Within r²SCAN, RhIrMo2 [No. 123] ((001) plane strained biaxially by +1.6%) (remark: without LO-TO splitting) is found to have a highest-frequency Γ mode without LO–TO splitting of 188 cm⁻¹.

Within HSE06, TiHf2Hg [No. 123] (remark: without LO-TO splitting) is found to have a highest-frequency Γ mode without LO–TO splitting of 229 cm⁻¹.

CrC [Fm-3m] was studied in PET-OMat-S (machine-learned potential) (remark: without LO-TO splitting), where its highest-frequency Γ mode without LO–TO splitting equals 419 cm⁻¹.

Rh3Ru3MoTa [No. 187] was studied in PBEsol (remark: without LO-TO splitting), where its highest-frequency Γ mode without LO–TO splitting equals 251 cm⁻¹.

MgCd2AsClI2 [Pm] (on the lattice of MgZn2AsClI2) was studied in r²SCAN (remark: without LO-TO splitting), where its highest-frequency Γ mode without LO–TO splitting equals 337 cm⁻¹.

Within r²SCAN, SnCoCl5F [No. 1] (remark: without LO-TO splitting) is found to have a highest-frequency Γ mode without LO–TO splitting of 411 cm⁻¹.

BiRb2SbO4 [No. 5] (+3% [100] uniaxial strain) was studied in r²SCAN (remark: without LO-TO splitting), where its highest-frequency Γ mode without LO–TO splitting equals 609 cm⁻¹.

double perovskite InBa2SbO6 was studied in PBEsol (remark: without LO-TO splitting), where its highest-frequency Γ mode without LO–TO splitting equals 738 cm⁻¹.

γ-Mg2GeO4 (at p = 3 GPa) was studied in rigid-ion Morse (force field) (remark: without LO-TO splitting), where its highest-frequency Γ mode without LO–TO splitting equals 896 cm⁻¹. When Mg2GeO4 (Fd-3m) at ambient pressure is measured, the highest zone-centre phonon is 777 cm⁻¹ (powder, Raman).

PtNiMo2Ti8 [No. 139] was studied in r²SCAN (remark: without LO-TO splitting), where its highest-frequency Γ mode without LO–TO splitting equals 287 cm⁻¹.

InY2RbS4 [No. 187] was studied in r²SCAN (remark: without LO-TO splitting), where its highest-frequency Γ mode without LO–TO splitting equals 311 cm⁻¹.

Within HSE06, CuRu4Ta3 [No. 47] (+3% [001] uniaxial strain) (remark: without LO-TO splitting) is found to have a highest-frequency Γ mode without LO–TO splitting of 235 cm⁻¹.

cubic ZrN (under biaxial strain of -2.4% in the (111) plane, other dimensions fixed) was studied in r²SCAN (remark: without LO-TO splitting), where its highest-frequency Γ mode without LO–TO splitting equals 535 cm⁻¹.

W2TaCN2 [No. 5] (at p = 5 GPa) was studied in PET-OMat-S (machine-learned potential) (remark: without LO-TO splitting), where its highest-frequency Γ mode without LO–TO splitting equals 684 cm⁻¹.

Within r²SCAN, AlCsSi [No. 187] (remark: without LO-TO splitting) is found to have a highest-frequency Γ mode without LO–TO splitting of 434 cm⁻¹.

Pt3Ti2 [No. 12] was studied in HSE06 (remark: without LO-TO splitting), where its highest-frequency Γ mode without LO–TO splitting equals 296 cm⁻¹.

CuKO [No. 139] (under biaxial strain of +3% in the (001) plane, other dimensions fixed) was studied in r²SCAN (remark: without LO-TO splitting), where its highest-frequency Γ mode without LO–TO splitting equals 582 cm⁻¹.

Ti2MoSb [P4/mmm] was studied in MACE-MPA-0 (machine-learned potential) (remark: without LO-TO splitting), where its highest-frequency Γ mode without LO–TO splitting equals 184 cm⁻¹.

CsLiNiF6 [P312] was studied in SOGGA (remark: without LO-TO splitting), where its highest-frequency Γ mode without LO–TO splitting equals 641 cm⁻¹.

Au3La3SbP2H3 [No. 146] was studied in HSE06 (remark: without LO-TO splitting), where its highest-frequency Γ mode without LO–TO splitting equals 1244 cm⁻¹.

SrMgAg5 [I-4m2] (-0.75% uniaxial strain along [001]) was studied in PBEsol (remark: without LO-TO splitting), where its highest-frequency Γ mode without LO–TO splitting equals 278 cm⁻¹.

Within LDA, Hg4S2SeTe [No. 82] (remark: without LO-TO splitting) is found to have a highest-frequency Γ mode without LO–TO splitting of 270 cm⁻¹.

AlIn3As2Sb2 [No. 35] was studied in BEEF-vdW (remark: without LO-TO splitting), where its highest-frequency Γ mode without LO–TO splitting equals 290 cm⁻¹.

Ga3In2P2As3 [No. 44] ((001) plane strained biaxially by -2%) was studied in PET-MAD-S 1.6 (machine-learned potential) (remark: without LO-TO splitting), where its highest-frequency Γ mode without LO–TO splitting equals 357 cm⁻¹.